Computed values

Task: estimate the DFT-HSE06 result for ZrCo5 (F-43m).
Answer: mean atomic volume 13.4 Å³ per atom

Task: estimate the DFT-HSE06 result for YLuH2O2S2 (Pm) (-1.2% biaxial strain in the (001) plane).
Answer: calculated lowest direct bandgap 4.247 eV, directionally averaged hole effective mass (harmonic mean) 0.886 m_e and 50th-percentile optical transition energy 8.068 eV

Task: estimate the SevenNet-l3i5+D3(BJ) (machine-learned potential) result for Pb2LaNbO6 (C2/m) (remark: without LO-TO splitting).
Answer: highest phonon wavenumber at q = 0 (without LO–TO splitting) 711 cm-1

Task: estimate the HSEsol result for Ge2AlTaO6 (R-3) (R-3 ordered phase, 100% dissimilar pairs) (remark: doubtful: it includes the strain energy of another functional's geometry).
Answer: ΔE relative to the R3 configuration 0.336 meV/atom

Q: What does DFT-PBEsol give for C4H7BrINTe2 (Cc) (+1% uniaxial strain along [001])?
A: The directionally averaged hole effective mass (harmonic mean) is 2.378 m_e, the strain energy Es is 0.063 meV/atom and the uniaxial tensile stress (negative in compression) is 0.118 GPa.

Task: estimate the DFT-r2SCAN result for HfZr2N (Cmc21) (-1.5% biaxial strain in the (010) plane).
Answer: a 3.184 Å, length of lattice vector b 17.20 Å, c lattice constant 5.121 Å, D_calc 8.879 g/cm3, average nearest-neighbour interatomic distance 2.229 Å and smallest first-neighbour distance of nitrogen 2.175 Å

Q: What does DFT-PBEsol give for TiNi6Sb (P4/mmm)?
A: The formation energy is -0.35 eV atom⁻¹.

Task: estimate the DFT-HSE06 result for NbSbTe (P4/nmm).
Answer: DOS near EF (about ±0.2 eV) 0.764 states/eV per atom

Task: estimate the HSE06+D3 result for ZnGa2S4 (P-3m1).
Answer: calculated bandgap 1.63 eV

Task: estimate the N12 result for NbTe4 (P4/mcc) (biaxially strained by +0.75% in the (100) plane).
Answer: mean atomic volume 28.5 Å³ per atom
Experiment gives unstrained NbTe4 (P4/mcc) a volume of 28.88 Å³/atom (diffraction).

Task: estimate the DFT-HSE06 result for Ta2W3Ni (C2) (at 8 GPa).
Answer: DOS near EF (about ±0.2 eV) 0.705 states/eV per atom

Q: What does SevenNet-0 (machine-learned potential) give for Y2Pd6In (P-3m1)?
A: The formation energy is -0.70 eV atom⁻¹.

Task: estimate the PET-MAD-S 1.6 (machine-learned potential) result for Ge2Sn2S3Te (Cm) (remark: doubtful: it relaxed to a cell whose proportions differ from the given one's by over 8%).
Answer: mean atomic volume 25.9 Å³ per atom

Task: estimate the DFT-r2SCAN result for Li2MgBr4 (Cmmm) (+1.6% uniaxial strain along [010]).
Answer: mean atomic volume 23.6 Å³ per atom

Q: What does r²SCAN+D3(BJ) give for SnV2S6 (C2/m) (spin-restricted)?
A: The a is 11.79 Å, the length of lattice vector b is 3.349 Å, the c lattice constant is 9.843 Å, the D_calc is 3.944 g/cm3 and the average nearest-neighbour interatomic distance is 2.372 Å.

Task: estimate the PBEsol+DMFT result for Zr8Rh (I4/mmm).
Answer: calculated bandgap 0.00 eV